cadmoselite (CdSe) (-1.5% [11-20] uniaxial strain) was studied in MACE-MPA-0+D3(BJ) (machine-learned potential), where its softest optical mode frequency at q = 0 (negative if unstable) equals 28.78 cm^-1.

rock-salt ScN (Fm-3m) (-3% biaxial strain in the (001) plane) was studied in DFT (PBEsol), where its softest optical mode frequency at q = 0 (negative if unstable) equals 219.1 cm^-1.

Within PET-OMAD-S (machine-learned potential), a nanosheet of GeSe (in-plane εxx = εyy = +1%) is found to have a softest optical mode frequency at q = 0 (negative if unstable) of 73.53 cm^-1.

PbSi2CGe2 (No. 156) was studied in PET-OMAD-S (machine-learned potential), where its softest optical mode frequency at q = 0 (negative if unstable) equals 22.65 cm^-1.

SiO2 (No. 74) was studied in Tersoff (force field), where its softest optical mode frequency at q = 0 (negative if unstable) equals -194.6 cm^-1.

Within PET-OMat-S (machine-learned potential), delta-WC (ε_biax = -4.5% in the (0001) plane, all other strains zero) is found to have a softest optical mode frequency at q = 0 (negative if unstable) of 670.2 cm^-1.

Within DFT (PBE), PtNiAl3 (No. 156) is found to have a softest optical mode frequency at q = 0 (negative if unstable) of 140.9 cm^-1.

Within MEAM (force field), MgAl3 (No. 65) (ε_biax = +3% in the (001) plane, all other strains zero) is found to have a softest optical mode frequency at q = 0 (negative if unstable) of 118.6 cm^-1.

GeSi5 (No. 156) (under biaxial strain of +0.75% in the (0001) plane) was studied in PET-OMat-S (machine-learned potential), where its softest optical mode frequency at q = 0 (negative if unstable) equals 87.44 cm^-1.

Within GFN1-xTB (tight binding), In2PAs (No. 115) (+1% [001] uniaxial strain) is found to have a softest optical mode frequency at q = 0 (negative if unstable) of 34.29 cm^-1.

Ta2Nb5P7 (No. 12) was studied in MACE-MPA-0 (machine-learned potential), where its softest optical mode frequency at q = 0 (negative if unstable) equals -107.8 cm^-1.

In3Al2BN6 (P31m) (+1% uniaxial strain along [0001], other dimensions held) was studied in DFT (PBE), where its softest optical mode frequency at q = 0 (negative if unstable) equals 134.7 cm^-1.

Within DFT (PBE), InAlSbAs (No. 160) (using the InGaSbAs cell parameters) is found to have a softest optical mode frequency at q = 0 (negative if unstable) of 47.07 cm^-1.

Within DFT-LDA, CO2 (No. 136) is found to have a softest optical mode frequency at q = 0 (negative if unstable) of -577.1 cm^-1.

Ba2Sn2Se3Te3 (No. 187) was studied in MACE-MPA-0 (machine-learned potential), where its softest optical mode frequency at q = 0 (negative if unstable) equals -46.20 cm^-1.

Within revPBE+D3(BJ), hcp Ag (under biaxial strain of -3% in the (0001) plane) is found to have a softest optical mode frequency at q = 0 (negative if unstable) of 68.83 cm^-1.

Within DFT (PBEsol), MgSiO3 (No. 155) is found to have a softest optical mode frequency at q = 0 (negative if unstable) of 220.5 cm^-1, a direction-averaged optical dielectric constant of 3.263, a long-wavelength refractive index n∞ averaged over polarisation directions of 1.806 and a birefringence (ne − no) of 0.011. As measured, MgSiO3 (enstatite (orthorhombic), Pbca) has a size of the birefringence of 0.009. As measured, MgSiO3 (Pbca) has an electronic permittivity of 2.76 (along a, 60 K, polarised infrared reflectance). As measured, MgSiO3 (clinoenstatite, P21/c) has a refractive index of 1.66 (at 589 nm).

PdCuSn2 (No. 58) was studied in SevenNet-0 (machine-learned potential), where its softest optical mode frequency at q = 0 (negative if unstable) equals 41.25 cm^-1.

Within PET-OMat-S (machine-learned potential), a nanosheet of PbF4 is found to have a softest optical mode frequency at q = 0 (negative if unstable) of 86.05 cm^-1.

Sb5AlP6 (No. 6) was studied in PET-OMat-S (machine-learned potential), where its softest optical mode frequency at q = 0 (negative if unstable) equals 49.25 cm^-1.

In4NPAs2 (No. 82) was studied in MACE-MPA-0+D3(BJ) (machine-learned potential), where its softest optical mode frequency at q = 0 (negative if unstable) equals 57.78 cm^-1.

Within DFT (PBEsol), LiInO2 (No. 141) (+1% [001] uniaxial strain) is found to have a softest optical mode frequency at q = 0 (negative if unstable) of 124.5 cm^-1.

RuCoAl2 (No. 225) (-2.4% [111] uniaxial strain) was studied in DFT (PBE), where its softest optical mode frequency at q = 0 (negative if unstable) equals 213.5 cm^-1.

Within DFT-LDA, rock-salt SnTe (No. 225) (under biaxial strain of -1% in the (001) plane) is found to have a softest optical mode frequency at q = 0 (negative if unstable) of 34.92 cm^-1.